| compound | space group | case | theory | remark | result | lab value |
|---|---|---|---|---|---|---|
| TaW | Cmmm | - | PBE | - | volume per atom 17.0 Å³/atom | - |
| V2Ni2AgO8 | P21/c | - | r2SCAN | - | calculated lowest unoccupied minus highest occupied band energy on the Brillouin-zone sampling grid (can exceed the band gap, 0 if smaller than 0.1 eV) 0.37 eV | - |
| CoNi3Si8 | Pm-3m | - | PET-OMat-S (machine-learned potential) | - | volume per atom 13.1 Å³/atom | - |
| germanium(II) sulfide | - | sheet, strained +1.2% along both in-plane axes | revPBE | - | ionization potential (IP) 5.13 eV | - |
| CaMgAsBr | Pmm2 | at 2 GPa | SCAN | - | calculated VBM–CBM gap 0.00 eV | - |
| InGa3Se2S2 | P3m1 | - | LDA | - | directionally averaged hole effective mass (harmonic mean) 0.222 m0 | - |
| calcium carbodiimide | R-3m | uniaxially strained by +2.4% along [11-20] | PET-OMat-S (machine-learned potential) | - | volume per atom 15.1 Å³/atom | unstrained CaCN2 (R-3m): volume 14.54 Å³/atom (diffraction) |
| PbInO3 | Pm-3m | - | MACE-MPA-0 (machine-learned potential) | - | modulus of rigidity (Hill average) 36.28 GPa; polycrystalline Young's modulus (Hill) 96.15 GPa; highest Γ-point phonon frequency of the simulation cell 668.9 cm-1; Poisson's ratio (Voigt–Reuss–Hill average) 0.325; vL (polycrystal) 4.119 km s⁻¹; polycrystalline transverse sound velocity 2.097 km s⁻¹ | - |
| Li7Pb2 | Cmmm | - | PET-OMAD-S (machine-learned potential) | - | B0 24 GPa | - |
| cubic zirconium(III) nitride | - | - | optB88-vdW | - | volume per atom 12.3 Å³/atom | volume 11.99 Å³/atom (diffraction) |
| Mg3Zn5O8 | Pm | Pm-ordered, unlike-pair fraction 54% | optB88-vdW | - | energy per atom referenced to the Pm-ordered phase with 46% unlike pairs -0.760 meV per atom | - |
| Au2CoSn | Fm-3m | in the unit cell of Au2PdSn | PBEsol | - | magnetic moment per atom 0.40 μ_B/atom | - |
| Pb2MgS2Se | P-3m1 | +3% biaxial strain in the (0001) plane | PBEsol | - | lattice strain Δd/d0 of the (0001) planes -2.955 % | - |
| HfZrSe4 | - | sheet, uniaxial strain of -1.5% parallel to the shortest primitive vector | PBEsol | - | calculated minimum direct band gap 0.213 eV | - |
| aluminium nitride | - | - | PBEsol | - | volume per atom 10.5 Å³/atom | volume 10.43 Å³/atom (diffraction) |
| Ti2InC | P63/mmc | - | r2SCAN | - | mean density of states in a window of roughly ±0.2 eV centred on EF 0.292 states/eV per atom | - |
| Cu2InGaO4 | P-3m1 | - | PBE+U | - | electron effective mass 0.38 m0 | - |
| BaMnS3 | P63/mmc | NSP calculation | PBEsol+SOC | - | mean density of states in a window of roughly ±0.2 eV centred on EF 1.017 states/eV per atom | - |
| lead zirconate titanate 50/50 | Amm2 | - | PBE | without LO-TO splitting | highest phonon wavenumber at q = 0 (without LO–TO splitting) 689 cm-1 | - |
| hcp Rb | P63/mmc | - | PBEsol | - | elastic tensor component C33 5.56 GPa; elastic tensor component C44 0.87 GPa | - |
| AlBN2 | P3m1 | +3% isotropic strain within the (0001) plane | PBE | - | calculated VBM–CBM gap 4.37 eV | - |
| Mg2CdZnSe4 | P4/mmm | - | LDA | doubtful | mean density of states in a window of roughly ±0.2 eV centred on EF 0.133 states/eV per atom | - |
| MnCoPd2 | Pmmm | - | PBE | - | volume per atom 14.1 Å³/atom | - |
| CuAu-I ordered InGaAs2 | - | -1.5% isotropic strain within the (001) plane | revPBE | - | lowest zone-center optical phonon frequency (negative if imaginary) 59.26 cm-1 | - |